Calculated properties

When Heusler Fe$_2$TiGa is calculated with revTPSS, the E$_{form}$ is -0.41 eV atom⁻¹.
We ran r²SCAN on tristrontium dinitride (Sr$_3$N$_2$) (space group #206) and found that its K$_0$ is 55 GPa.
When HfCuGeAs (space group #129) is calculated with r²SCAN, the width of the energy window where the principal components of Re ε differ in sign is 0.00 eV, the chroma C* is 2, the CIELAB L* is 74, the CIE a* is -2, the b* component in CIE L*a*b* color space is -1 and the lowest principal plasma energy is 1.68 eV.
We ran r²SCAN on Sr2InTaO6 (space group I4/m) and found that its net spin moment is 0.00 Bohr magnetons per atom.
When a (023) slab of niobium(IV) iodide (NbI$_4$) (space group #36) is calculated with r2SCAN+rVV10, the surface energy per unit area is 0.17 J/m^2.
We ran r2SCAN+rVV10 on a (010) slab of Mn$_3$Pd$_7$ intermetallic (space group #65) and found that its surface energy per unit area is 2.08 J/m^2.
When K$_3$BiO$_4$ (potassium bismuth oxide) (space group #2) is calculated with r²SCAN, the theoretical density is 4.28 g/cm^3, the E$_{hull}$ (compound itself excluded from the hull) is -43 meV atom⁻¹ and the cohesive energy per atom is 3.46 eV atom⁻¹.
We ran r²SCAN on antiperovskite tetramanganese nitride (space group #221) and found that its cell volume per atom is 12.5 A^3/atom. In experiments on Mn4N (Pm-3m), the volume is 11.57 Å³/atom (diffraction).
We ran r²SCAN on Cr3Si-type V$_3$Ge and found that its plasma frequency anisotropy ω$_p$,mid/ω$_p$,max along the principal axes is 1, its solar absorptance of a flat surface is 38 %, its daylight transmittance at a film thickness of 10 nm is 15 %, its −ε$_1$/ε$_2$ at 633 nm is 0.00, its R(633 nm) is 60 % and its reflectance difference between polarizations at 633 nm is 0 points.
We ran r²SCAN on Mg$_3$MnTe$_4$ (magnesium manganese telluride) (space group #215) and found that its cell volume per atom is 33.3 A^3/atom.
We ran isotropic Eliashberg theory in r2SCAN on CaNiIn4 (space group Cmcm) and found that its superconducting critical temperature T$_c$ (isotropic Migdal–Eliashberg, r2SCAN, with any spin–orbit coupling correction) is 0.0 K.
When Mn$_2$Co$_5$SiB$_2$ (space group #127) is calculated with r²SCAN, the maximum local magnetic moment is 3.39 Bohr magnetons, the J$_s$ is 1.14 T, the magnitude of the spin polarization at the Fermi level is 26 % and the energy gain of the FM state over the most stable alternative spin configuration is 50 meV per magnetic atom.
We ran r²SCAN on TiW$_3$ intermetallic (space group #225) and found that its shear modulus μ is 89 GPa and its modulus of elasticity is 241 GPa.
We ran optB86b-vdW on Tilden's reagent (NOCl) (space group #11) and found that its net spin moment is 0.00 Bohr magnetons per atom.
When Hf$_3$Ir intermetallic (space group #121) is calculated with r²SCAN, the K$_0$ is 142 GPa.
When Rb2HfO3 (space group Cmcm) is calculated with r2SCAN0, the ε$_{inf}$ is 2.80, the minimum optical phonon frequency at q = 0 is 15 cm-1 and the highest phonon frequency at Γ with the non-analytical term correction is 769 cm-1.